Computed values

At the DFT-r2SCAN level, SrTcO3 (Pnma) shows a cell volume per atom of 12 Å^3/atom.
According to r2SCAN+U, tetragonal TiSnO3 has a cell volume per atom of 13 Å^3/atom.
According to vdW-DF-cx, Sn2Se3 (R-3m) has a cell volume per atom of 25 Å^3/atom.
According to r2SCAN+rVV10, GeBrCl2 (Pnma) (ISPIN = 1) has a cell volume per atom of 25 Å^3/atom.
At the r2SCAN+rVV10 level, AgSbSe (Pnma) shows a cell volume per atom of 29 Å^3/atom.
At the DFT-r2SCAN level, Ca2BiVO6 (Cmc21) shows a cell volume per atom of 15 Å^3/atom.
According to DFT-r2SCAN, LiBiO3 (R-3) has a cell volume per atom of 12 Å^3/atom.
According to r2SCAN+rVV10, NaLiPbSnBi6 (P3m1) has a cell volume per atom of 32 Å^3/atom.
When WO3 (P21/c) is measured, the volume is 13.22 Å³/atom (diffraction). According to DFT-r2SCAN, WO3 (P6) has a cell volume per atom of 14 Å^3/atom.
According to r2SCAN+rVV10, BaB3N3F2 (P-3) has a cell volume per atom of 13 Å^3/atom.
At the r2SCAN+U level, Mg3WO5 (P-1) (ISPIN = 1) shows a cell volume per atom of 11 Å^3/atom.
According to DFT-r2SCAN, Ba2Pb3O8 (C2/m) has a cell volume per atom of 18 Å^3/atom.
At the r2SCAN+U level, NiPdO3 (R3c) shows a cell volume per atom of 10 Å^3/atom.
At the DFT-r2SCAN level, MgPtSi6 (R-3) shows a cell volume per atom of 17 Å^3/atom.
According to DFT-r2SCAN, BiMg2Sc3S8 (R-3m) has a cell volume per atom of 23 Å^3/atom.
According to DFT-r2SCAN, V9ON8 (P-6m2) has a cell volume per atom of 9 Å^3/atom.
At the DFT-r2SCAN level, K2Au (I4/mcm) shows a cell volume per atom of 40 Å^3/atom.
According to DFT-r2SCAN, Sc3CN (P3m1) has a cell volume per atom of 15 Å^3/atom.
At the DFT-HSE06 level, Al4Si3O12 (C2/m) shows a cell volume per atom of 9 Å^3/atom.
According to r2SCAN+rVV10, Ga3AsS3 (Pmn21) has a cell volume per atom of 22 Å^3/atom.
At the DFT-HSE06 level, Na2GeSi3P6 (C2) shows a cell volume per atom of 21 Å^3/atom.
According to DFT-r2SCAN, HfB2O5 (P1) has a cell volume per atom of 9 Å^3/atom.
At the r2SCAN+rVV10 level, BaCu2O4 (Fmmm) shows a cell volume per atom of 15 Å^3/atom.
According to DFT-r2SCAN, ZnGe8S (Imm2) has a cell volume per atom of 22 Å^3/atom.
At the r2SCANh level, In2Al3As5 (I-4m2) shows a cell volume per atom of 25 Å^3/atom.
Experiment gives Ti2ReB2 (P4/mbm) a volume of 11.09 Å³/atom (diffraction). At the DFT-r2SCAN level, Ti2ReB2 (P4/mbm) shows a cell volume per atom of 11 Å^3/atom.
According to DFT-r2SCAN, Sc6Al2N (Fm-3m) has a cell volume per atom of 19 Å^3/atom.
At the DFT-r2SCAN level, MgNb6O16 (P1) shows a cell volume per atom of 12 Å^3/atom.
When CaB2O4 (Pbcn) is measured, the volume is 10.98 Å³/atom (diffraction). According to DFT-r2SCAN, CaB2O4 (Pbcn) has a cell volume per atom of 11 Å^3/atom.
At the DFT-r2SCAN level, Ta3NbN4 (P-6m2) shows a cell volume per atom of 11 Å^3/atom.
At the DFT-r2SCAN level, In4S3 (C2/m) shows a cell volume per atom of 28 Å^3/atom.
At the DFT-r2SCAN level, Rh3(AsO4)(PO4)2 (Cmcm) shows a cell volume per atom of 11 Å^3/atom.